DFT results

Within PBEsol+D3(BJ), the (10-10) surface of AuZn (P63/mmc) (10.5 Å film) is found to have a density of states within about 0.2 eV of the Fermi level of 0.200 states/eV per atom.
Al3GaAs4 (P-43m) was studied in GFN1-xTB (tight binding), where its volume equals 22.2 Å³ per atom.
The (010) surface of BaAl2Si2 (Pnma) (4.3 Å film) was studied in GGA-PBE, where its mean distance to the nearest neighbour equals 2.598 Å, its distance between the film's outermost nuclei equals 2.577 Å and its shortest distance between two atoms equals 2.442 Å.
Within revPBE, the (11-20) surface of HgZnSeTe (R3m) (8.6 Å film) (remark: doubtful: it includes the strain energy of another functional's geometry) is found to have a surface energy of 0.11 J/m².
M'-YTaO4 (P2/c) was studied in GGA-PBEsol, where its energy of formation equals -3.54 eV per atom. When it is measured, the formation enthalpy is -2067 kJ/mol (M' monoclinic, powder, 298 K, oxide melt solution calorimetry with literature oxide enthalpies).
Within GGA-PBE, a neutral Li vacancy in LiSrTiH6 (F-43m) (36-atom cell, from the pure elements) (remark: doubtful: it includes the strain energy of another functional's geometry) is found to have a defect formation energy of 2.03 eV.
Within GGA-PBEsol, MnCoS2 (P-3m1) (remark: without LO-TO splitting) is found to have a top optical phonon of 324 cm⁻¹.
Within HSE, a two-dimensional (2D) nanosheet of CrPt3Se8 (P2/m) (1 monolayer) is found to have a net moment of 0.20 μB per atom.
Within r²SCAN+D3(BJ), Se2S (C2) (remark: doubtful: it relaxed to a cell whose proportions differ from the given one's by over 8%) is found to have a hole mass (harmonic mean over directions) of 0.494 m_e and an energy of mixing from Se and S in the P3221 structure of 25.00 meV/atom.
Within GGA-PBEsol, an Al substitutional on Ge in a sheet of GeSe (12.5% Al-doped) is found to have a height between the outermost atoms of 2.892 Å, a mean distance from the doped site to its 3 nearest neighbours of 2.551 Å and a change in area per atom of -2.458 %.
Within GGA-PBEsol, the (110) surface of NiCuSi (F-43m) (3.8 Å film) is found to have a density of states within about 0.2 eV of the Fermi level of 0.678 states/eV per atom.
Within HSE06+D3(BJ), neutral C on the Ge site in a sheet of GeC (32-atom simulation cell) is found to have an electron affinity of 2.94 eV.
Within EAM (force field), the (11-20) facet of hexagonal close-packed Al (slab thickness = 7.1 Å) is found to have a surface energy of 0.78 J/m². When Al (Fm-3m) is measured, the mean surface energy is 1.14 J/m² (at 23-32% of melting temperature, possibly oxidized surface, void annealing).
Within GGA-PBEsol, CaAgP (P-62m) is found to have a volume of 19.2 Å³ per atom. As measured, it has a volume of 19.93 Å³/atom (diffraction).
Within PET-OMAD-S+D3(BJ) (machine-learned potential), HfZrBr8 (P2) is found to have a bulk modulus of 15 GPa.
Within r²SCAN, a two-dimensional (2D) nanosheet of BN (P-6m2) (thickness of 4 layers) (remark: doubtful) is found to have an electron affinity of 1.20 eV. Experimentally, BN (cubic, F-43m) has an electron affinity of -0.3 eV.
Within r²SCAN, a neutral vacant Rh site (next to 4 Hf, 1 In, 3 Li and 6 Rh) in LiHf2Rh4In (R-3m) (relative to the pure elements, supercell of 32 atoms) (remark: doubtful: it includes the strain energy of another functional's geometry) is found to have a defect formation energy of 2.60 eV.
Within MACE-MPA-0 (machine-learned potential), Pd3PtGe2Si2 (Pm) is found to have a volume of 15.7 Å³ per atom.
Mo2RuIrO8 (Cmmm) was studied in GGA-PBE (remark: doubtful: the average over energy may be far from the value at the Fermi level itself, and can even change the other way), where its density of states within about 0.4 eV of the Fermi level equals 0.465 states/eV per atom.
Within GGA-PBE, Si3GeSn2 (Cm) is found to have a volume of 25.5 Å³ per atom.
A neutral Zn vacancy in Mg3ZnS4 (Cmmm) (32-atom cell) was studied in mBJ (remark: doubtful), where its net spin moment of the cell equals 1.998 μB.
Within GGA-PBEsol, BaSc2B2O7 (R32) is found to have a mean electron mass of 0.63 electron masses.
Within LDA, a two-dimensional (2D) nanosheet of AgCdSb3 (I4mm) (1 monolayer) (remark: doubtful) is found to have a work function of 4.86 eV.
Within PBE+D3(BJ), neutral In on the Ga site in InGaNAs (P3m1) (36-atom simulation cell) is found to have a density of states within about 0.4 eV of the Fermi level of 0.302 states/eV per atom.